DFT results

PET-OMat-S (machine-learned potential) predicts that CaYPt2 in P4/mmm (+1.5% uniaxial strain along [001], other dimensions held) (remark: without LO-TO splitting) has a highest zone-center phonon of 213 cm-1.
DFT-LDA gives indium tin lead antimonide (In3SnPb2Sb3) in R3, no. 146 (remark: doubtful: it includes the strain energy of another functional's geometry) an energy of mixing from InSnSb and InPbSb in the P3m1 structure of 1.150 meV/atom.
r²SCAN+D3(BJ) predicts that SiI4 in I-42m has a lowest optical phonon at the zone centre (negative if imaginary) of 31.01 cm⁻¹.
HSE predicts that the Ni-Pd compound NiPd in R-3m, no. 166 has a magnetic moment of 0.7 μB/atom.
r²SCAN predicts that CsAgBr2 in R-3m has a formation energy of -1.3 eV/atom.
HSE gives barium triselenide in Cmcm, no. 63 a calculated band gap of 1.1 eV. In experiments on BaSe3 (P-421m), the band gap is 1.6 eV (powder, optical absorption edge).
GGA-PBEsol predicts that the Co-Cu-Al compound Co3CuAl2 in P4mm, no. 99 has a density of states within about 0.2 eV of the Fermi level of 0.688 states/eV per atom, a spin polarisation near the Fermi level of -32.11 %, a shear modulus (Hill average) of 87.90 GPa, a Young's modulus (Hill average) of 227.4 GPa, an elastic constant C11 of 256.0 GPa and an elastic constant C12 of 136.9 GPa.
r²SCAN+D3(BJ) gives HfSn4S6Se4 in P3m1, no. 156 ((0001)-plane biaxial strain: -0.75%) (remark: without LO-TO splitting) a highest zone-center phonon of 358 cm-1.
HSE predicts that thorium osmium hydride (ThOsH6) in R-3m, no. 166 ((10-10)-plane biaxial strain: +3%) has a calculated smallest direct gap of 3.553 eV.
r²SCAN predicts that ordered Mg0.5Zn0.5Te in Pmc21, no. 26 has a volume of 31 Å³/atom.
OFR2 gives ZrPtSSe3 in Pm, no. 6 a hole mass (harmonic mean over directions) of 0.529 m_e.
r²SCAN predicts that the Cr-Mn-Ni compound CrMn2Ni in Fm-3m, no. 225 (remark: doubtful) has a volume of 14 Å³/atom.
PET-OMAD-S (machine-learned potential) predicts that magnesium tin sulfide (Mg3SnS4) in P4/mmm, no. 123 has a shear modulus (Hill average) of 40.28 GPa, a Young's modulus (Hill average) of 101.0 GPa, an elastic constant C11 of 118.0 GPa, an elastic constant C12 of 50.71 GPa, an elastic constant C13 of 32.73 GPa and an elastic constant C33 of 145.3 GPa.
DFT-LDA predicts that magnesium manganese oxide (Mg3MnO4) in Pm-3m, no. 221 has a highest zone-centre vibration of the computed cell of 553.3 cm⁻¹ and a largest spin moment on one atom of 3.993 μB.
HSE predicts that the Ba-Rh-Al compound BaRh3Al2 in P6/mmm, no. 191 (constrained to the BaRh3Sn2 lattice) (remark: doubtful: differences from other cells or methods may come from unequal k-meshes, smearings or other settings) has a density of states within about 0.2 eV of the Fermi level of 0.352 states/eV per atom.
r²SCAN+rVV10 gives Ge3S4Te2 in P3m1, no. 156 (constrained to the Sn3S4Te2 lattice) a mean distance to the nearest neighbour of 2.606 Å.